DFT results

Experimentally, CaZrO3 (Pnma) at ambient pressure has a volume of 12.87 Å³/atom (diffraction). We ran MACE-MPA-0 (machine-learned potential) on orthorhombic calcium zirconate (at a pressure of 8 GPa) and found that its volume per atom is 13 Å³/atom.

When MoTiSe4 [Cmmm] is calculated with PBEsol, the volume per atom is 21 Å³/atom.

We ran r2SCAN on RuIrMnTi [P4_2/mmc] and found that its volume per atom is 14 Å³/atom.

When Ga7Sb3As4 [R3m] is calculated with MACE-MPA-0 (machine-learned potential), the volume per atom is 26 Å³/atom.

When In5NSb4 [R3m] is calculated with r2SCAN, the volume per atom is 31 Å³/atom.

When Pt4Co5Ti [P4/mmm] is calculated with PBEsol, the volume per atom is 13 Å³/atom.

In the lab, ZnTe (F-43m) at ambient pressure shows a volume of 28.08 Å³/atom (diffraction). When ZnTe (zinc telluride) [P6_3/mmc] (at a pressure of 2 GPa) is calculated with HSE06, the volume per atom is 28 Å³/atom.

We ran HSE06 on Fe2Zr2Ta3 [C2/m] ((001) biaxial strain, ε = +2.4%) and found that its volume per atom is 18 Å³/atom.

We ran MACE-MPA-0 (machine-learned potential) on Ag2K2Rb2AsP [P1] (P1-type order, 67% pairs of dissimilar atoms) and found that its volume per atom is 31 Å³/atom.

As measured, unstrained InTe (Fm-3m) has a volume of 29.22 Å³/atom (diffraction). When InTe [Fm-3m] (-1.2% uniaxial strain along [111]) is calculated with r2SCAN-L, the volume per atom is 31 Å³/atom.

When Nb2MoNi [Fm-3m] is calculated with PET-OMat-S (machine-learned potential), the volume per atom is 16 Å³/atom.

When RhFe4Cr [F-43m] ((001) biaxial strain, ε = +2.25%) is calculated with SevenNet-0 (machine-learned potential), the volume per atom is 12 Å³/atom.

When Mo5Nb4Al [P4/mmm] is calculated with PET-OMAD-S (machine-learned potential), the volume per atom is 16 Å³/atom.

When AlFe4Si3 [P4/mmm] ((100) biaxial strain, ε = -2.4%) is calculated with r2SCAN, the volume per atom is 10 Å³/atom.

We ran r2SCAN on Sc2Sb2Se3Te3 [Pm] (at a pressure of 4 GPa) and found that its volume per atom is 26 Å³/atom.

We ran PBEsol on Mn4MgSe2Te3 [I-4m2] and found that its volume per atom is 28 Å³/atom.

Experiment gives S (Fddd) at ambient pressure a volume of 26.15 Å³/atom (293 K, diffraction). When S [Cmcm] (at 1.5 GPa) is calculated with r2SCAN+D3(BJ), the volume per atom is 22 Å³/atom.

We ran PBEsol on AlFeSc2C [P4/mmm] (at a pressure of 12 GPa) and found that its volume per atom is 14 Å³/atom.

Measurements on InAs (F-43m) find a volume of 27.79 Å³/atom (diffraction). We ran SevenNet-0 (machine-learned potential) on rock-salt indium arsenide and found that its volume per atom is 24 Å³/atom.

In the lab, CdS (F-43m) at ambient pressure shows a volume of 24.81 Å³/atom (diffraction). When rock-salt CdS [Fm-3m] (at 2.5 GPa) is calculated with r2SCAN, the volume per atom is 20 Å³/atom.

We ran PBEsol on PbGe4SiN8 [I-4] (+1.6% uniaxial strain along [001]) and found that its volume per atom is 12 Å³/atom.

We ran HSE06 on Nb2Rh2GaBi [I-42d] and found that its volume per atom is 19 Å³/atom.

When GeO (germanium monoxide) [P4/nmm] is calculated with r2SCAN+rVV10, the volume per atom is 14 Å³/atom.

We ran r2SCAN on NbCuAl [Imma] and found that its volume per atom is 15 Å³/atom.

When Si10H16O5 [P1] (at 2 GPa) is calculated with r2SCAN+D3(BJ), the volume per atom is 12 Å³/atom.

When Nb2C (diniobium carbide) [P-3m1] ((11-20) biaxial strain, ε = +2%) is calculated with HSE06, the volume per atom is 14 Å³/atom.

When SnTl4Se8 [R3m] (-1.5% uniaxial strain parallel to [0001]) is calculated with SCAN+rVV10, the volume per atom is 29 Å³/atom.

When Ba3SnO (Pm-3m) at ambient pressure is measured, the volume is 32.34 Å³/atom (diffraction). When antiperovskite Ba3SnO [Pm-3m] (at 2 GPa) is calculated with N12, the volume per atom is 30 Å³/atom.

When Al2ZnIr2MnZr2 [Fmm2] is calculated with PBEsol, the volume per atom is 15 Å³/atom.

When Sn2InCo9 [P4/mmm] is calculated with PET-OMat-S (machine-learned potential), the volume per atom is 13 Å³/atom.

When Ga2Zn2Y [P4/nmm] is calculated with PBEsol, the volume per atom is 18 Å³/atom.

When ZrPd7Pt [Imm2] is calculated with PBEsol, the volume per atom is 15 Å³/atom.